First-principles data

## Cu2GaScO4 (space group P-3m1)
DFT (PBEsol) results
elastic tensor component C33: 440.7 GPa
elastic tensor component C44: 22.95 GPa
hole eff. mass (directional harmonic avg.): 1.299 m0

## alpha-Sr3P2O8
DFT (PBE) results
calculated energy gap: 5.74 eV

## ZnAl (space group Fd-3m)
WC results
remark: doubtful
mean density of states in a window of roughly ±0.2 eV centred on E_F: 0.347 states/eV per atom

## YTiGe (space group P4/nmm)
DFT (PBE) results
V/N: 21.3 Å3/atom
experiment: volume 20.85 Å³/atom (diffraction)